DFT results

| crystal | space group | system | method | remark | result | lab value |
|---|---|---|---|---|---|---|
| rock-salt ScN | - | - | PBE | - | V/N 11.5 Å3/atom | volume 11.39 Å³/atom (diffraction) |
| ordered GaP0.8As0.2 | Cm | - | SevenNet-l3i5 (machine-learned potential) | - | Hill shear modulus 37.14 GPa; Young's modulus (Voigt–Reuss–Hill average) 94.55 GPa; Poisson's ratio (Voigt–Reuss–Hill average) 0.273; Vickers hardness (empirical model) 5.608 GPa; longitudinal sound speed in the polycrystalline material 5.282 km/s; transverse elastic wave velocity in the polycrystal 2.952 km/s | - |
| TlPb | R-3m | (11-20) surface, 8.6 Å film | LDA | - | avg. NN distance rNN 3.265 Å; film thickness measured between the outermost atomic centers 6.582 Å; closest atom–atom distance 3.190 Å | - |
| InSb3Se2STe3 | - | ultrathin sheet | HSE06@PBE | doubtful | electron affinity 4.57 eV | - |
| Hf6ZrInN8 | I4/mmm | neutral vacant N site (VN) (next to 6 Hf), 32-site supercell | PBEsol | - | N(E) within ~0.4 eV of EF 0.312 states/eV per atom | - |
| KInS2 (110) | I-42d | 7.6 Å slab | HSE06@PBE | - | theoretical direct band gap 3.168 eV | - |
| La2HgPbSi2 (010) | Imm2 | 9.1 Å slab | LDA | doubtful: it includes the strain energy of another functional's geometry | γ_surf 0.85 J m-2 | - |
| HfSnO4 (001) | P21/c | 10.8 Å slab | PBE | - | avg. NN distance rNN 2.024 Å; film thickness measured between the outermost atomic centers 9.649 Å; closest atom–atom distance 1.947 Å | - |